First-principles data

According to PET-OMat-S (machine-learned potential), CaRhSb2 in P4/nmm (remark: without LO-TO splitting) has a highest Γ-point phonon frequency of 194 cm-1.
At the OFR2 level, Cr in Pm-3n shows a near-Fermi-level density of states (DOS, window half-width ≈ 0.4 eV) of 0.764 states/eV per atom.
According to HSEsol, the (010) facet of AgHg2InS4 in Cm (4.1 Å film) has a calculated lowest direct bandgap of 2.851 eV.
At the r2SCAN+SOC level, the (11-20) surface of Ti2GaC MAX phase in P63/mmc (4.6 Å film) shows a workfunction of 3.66 eV.
According to hybrid DFT (HSE06), a neutral P vacancy (V(P)) in a sheet of ZnPS3 (30-atom cell, from the pure elements) has a defect formation enthalpy ΔHf of 2.47 eV.
At the PBE0 level, a Ba atom occupying a Gd lattice site (Ba(Gd)) (site 2 of 3) in monoclinic Gd2O3 (1 in 12) shows a calculated largest Eg near the Fermi energy of 4.608 eV, a calculated HOMO-LUMO gap of 0.976 eV, a total spin moment ms of the cell of 76 Bohr magnetons and a maximum site-projected spin moment of 6.926 Bohr magnetons. In the lab, Gd2O3 (C2/m) shows an optical gap of 5.1 eV (roughly, at an unstated temperature, by electron energy-loss spectroscopy, on a thinned polycrystal).
At the DFT (PBEsol) level, ordered Al1.5Ga0.5SiO5 in Cm shows a shear sound speed (polycrystalline) of 5.239 km s⁻¹ and a ΘD (elastic) of 821.4 K.
According to BEEF-vdW, a neutral Pu antisite on the Ni site (Pu(Ni)) in PuNi2Si2 in I4/mmm (40-atom cell) has a near-Fermi-level density of states (DOS, window half-width ≈ 0.4 eV) of 1.513 states/eV per atom, a spin polarization near EF of 9.02 %, a total spin moment ms of the cell of 5.009 Bohr magnetons and a maximum site-projected spin moment of 5.061 Bohr magnetons.
At the DFT (r2SCAN) level, Sc2CuS2Te2O14 in P-1 (remark: doubtful: a reported test of magnetic order or of stability may not show what is said of it) shows a calculated VBM–CBM gap of 1.53 eV.
According to HISS, the (110) facet of ZnInSn in F-43m (13.9 Å film) (remark: doubtful) has a near-Fermi-level density of states (DOS, window half-width ≈ 0.2 eV) of 0.395 states/eV per atom.
According to DFT (PBEsol), spinel Mg2VO4 has a bulk elastic modulus of 163 GPa.
According to DFT (PBEsol), cubic perovskite BaNbO3 (remark: doubtful: the k-mesh, or the interpolation on it, may be too coarse) has a near-Fermi-level density of states (DOS, window half-width ≈ 0.4 eV) of 0.281 states/eV per atom.
At the PBEsol+DMFT level, Heusler NbCo2Al in Fm-3m shows a highest long-lived on-site d-electron moment in the paramagnetic (PM) phase of 0.570 Bohr magnetons and a largest instantaneous d-shell magnetic moment of 1.708 Bohr magnetons.
According to DFT (PBEsol), ordered Li2MgSnSe0.5S3.5 in P1 has a conduction-band effective mass of 0.39 m0.
According to PET-OMat-S (machine-learned potential), Sb substituting for Bi in RbLi2BiCl6 in R-3 (1 in 4) has a ΔE_sub of 0.55 eV.
At the DFT (PBEsol) level, the (010) facet of RuBiSb in P21/c (10.2 Å film) (remark: doubtful) shows a workfunction of 4.45 eV.
According to DFT (r2SCAN), the (010) facet of SrLaCuSe3 in P21/m (8.2 Å film) has a calculated VBM–CBM gap of 1.83 eV.
According to PBEsol+DMFT, α-V2O5 has a highest long-lived on-site d-electron moment in the paramagnetic (PM) phase of 0.054 Bohr magnetons and a largest instantaneous d-shell magnetic moment of 1.462 Bohr magnetons.
At the SOGGA level, the (001) facet of HgPb2Br4 in C2/m (14.4 Å film) shows an ionization energy of 6.36 eV.
According to HSEsol, TaW2S3Se3 in Cm has a calculated VBM–CBM gap of 0.00 eV.
At the hybrid DFT (HSE06) level, Cr substituting for Mo in gamma-MoC in P-6m2 (1 in 18) (remark: doubtful: it includes the strain energy of another functional's geometry) shows a ΔE_sub of 1.88 eV.
At the DFT (r2SCAN) level, a neutral Cd vacancy (V(Cd)) (next to 3 Se and 1 Te) in ordered Cd0.75Zn0.25Se0.5Te0.5 in R3m (32-atom cell, from the pure elements) shows a defect formation enthalpy ΔHf of 3.40 eV.
At the SevenNet-0 (machine-learned potential) level, a neutral Bi vacancy (V(Bi)) in Pd6ZnBi in P4/mmm (32-atom cell, from the pure elements) shows a defect formation enthalpy ΔHf of 2.10 eV.
According to HISS, a neutral Si vacancy (V(Si)) in Pt4GaSi in P4/mmm (24-atom cell) has a near-Fermi-level density of states (DOS, window half-width ≈ 0.4 eV) of 0.263 states/eV per atom.
At the PBEsol+DMFT level, VO2 in Cmcm shows a highest long-lived on-site d-electron moment in the paramagnetic (PM) phase of 1.909 Bohr magnetons and a largest instantaneous d-shell magnetic moment of 2.150 Bohr magnetons.
At the HSE03 level, the (311) facet of L12 FePd3 (6.9 Å film) (remark: doubtful: it includes the strain energy of another functional's geometry) shows a surface energy γ of 1.64 J m-2.
At the DFT-LDA level, a (110) film of Ti3Sn (about 10 Å thick, with Si for the outermost Sn) (remark: doubtful) shows a net spin moment of 0.00 μB per atom.
According to rVV10, Ir substituting for Ge in Ge2As2Te5 in P-3m1 (1 in 8) has a ΔE_sub of 0.69 eV.
According to DFT (PBEsol), the (11-20) facet of CdIn4As4Se in R3m (8.6 Å film) has an ionization energy of 5.04 eV.
According to DD-RSH-CAM, a neutral Se vacancy in TeSe2 in C2 (24-atom cell) has a calculated largest Eg near the Fermi energy of 0.824 eV and a calculated HOMO-LUMO gap of 0.824 eV.
According to DFT (r2SCAN), rock-salt PbTe has an atomic volume of 34.9 Å³/atom. In the lab, it shows a volume of 33.73 Å³/atom (diffraction).
According to PET-MAD-S 1.6 (machine-learned potential), Mg3Hf3Zr in P63/m has a Hill-averaged shear modulus GH of 26.38 GPa, a Hill-averaged Young's modulus of 69.96 GPa, a C11 of 102.8 GPa, a C12 of 66.95 GPa, a C13 of 31.61 GPa and a C33 of 136.8 GPa.